Computed values

orthorhombic Fe₄O₁₁Sr₄ (Cmmm, no. 65) / r²SCAN / V/N 12.1 Å3/atom; vs measured: volume 12.17 Å³/atom (diffraction)
tetragonal BeCaTe₂ (I-42d, no. 122) / r²SCAN / calculated bandgap energy 2.16 eV
orthorhombic CaFe₃O₅ (Cmcm, no. 63), (130) facet / r²SCAN / WF 3.24 eV
rhombohedral CoFe₆ (R-3m, no. 166) / r²SCAN / calculated bandgap energy 0.00 eV
monoclinic Bi₃S₂Se₂ (C2/m, no. 12) / r²SCAN / mass density 6.68 g cm⁻³ / formation energy with respect to competing phases 124 meV/atom / density of states at the Fermi energy 0.41 per eV per atom
monoclinic GePt₅ (C2/m, no. 12) / r²SCAN with the coupling to phonons / electronic specific heat coefficient γ calculated with r2SCAN 11.95 mJ/(mol K²)
cubic InIrSc₂ (Fm-3m, no. 225) / r²SCAN / phonon-limited resistivity at room temperature along the most conductive direction (r2SCAN) 48.16 μΩ cm / r2SCAN electrical resistivity anisotropy ratio (max/min) 1.00 / electrical resistivity due to phonon scattering at 77 K, calculated with Ziman's formula and the r2SCAN functional 10.59 μΩ cm / relative temperature coefficient of the electron-phonon resistivity, d(ln ρ)/dT, at room temperature 0.344 % per K / Drude relaxation time at room temperature (r2SCAN) 6.8 fs / ħω_p (r²SCAN) 3.85 eV
orthorhombic Ca₂InN₄Sb (Pmn2₁, no. 31) / G0W0 with spin-orbit coupling / calculated bandgap energy 2.04 eV